First-principles data

* Al3AsSb2 [P3m1], (10-10) biaxial strain, ε = -1%: PET-OMAD-S (machine-learned potential) lowest optical phonon at the zone centre (negative if imaginary) 42.67 cm⁻¹
* Li2TaNbO6 [R-3]: DFT (PBE) lowest optical phonon at the zone centre (negative if imaginary) -124.2 cm⁻¹
* Li6ZnO4 [P42/nmc], (001) plane strained biaxially by +1.5%, remaining dimensions unchanged: DFT (PBE) lowest optical phonon at the zone centre (negative if imaginary) 132.3 cm⁻¹
* ordered Sn0.2Si0.8C [P3m1], (11-20) biaxial strain, ε = +1.5%: DFT (PBE) lowest optical phonon at the zone centre (negative if imaginary) 102.0 cm⁻¹
* 4H-SiC, (0001) biaxial strain, ε = +0.8%: DFT (PBE) lowest optical phonon at the zone centre (negative if imaginary) 190.9 cm⁻¹, mean electronic relative permittivity 7.162 [lab value: unstrained SiC (4-layer polytype, P63mc): electronic permittivity 6.78 (along c, fit to measured refractive indices)]
* RbInZr2O6 [I-42m], at 6 GPa: revPBE lowest optical phonon at the zone centre (negative if imaginary) -139.0 cm⁻¹
* SnPtS4 [P-3m1], with the lattice vectors of SnPtSe4: rVV10 lowest optical phonon at the zone centre (negative if imaginary) 19.18 cm⁻¹
* InGaAsBi [R3m]: r²SCAN+SOC lowest optical phonon at the zone centre (negative if imaginary) 37.71 cm⁻¹
* Hf2TaC2N [P-3m1]: MACE-MPA-0 (machine-learned potential) lowest optical phonon at the zone centre (negative if imaginary) 93.42 cm⁻¹
* 1T-TiTe2, (0001) biaxial strain, ε = +2%: DFT-LDA lowest optical phonon at the zone centre (negative if imaginary) 103.4 cm⁻¹
* KScSn2O6 [P4/mmm]: CHGNet 0.3.0 (machine-learned potential) lowest optical phonon at the zone centre (negative if imaginary) -179.7 cm⁻¹
* NiSnS2 [P-3m1]: MACE-MPA-0 (machine-learned potential) lowest optical phonon at the zone centre (negative if imaginary) 41.75 cm⁻¹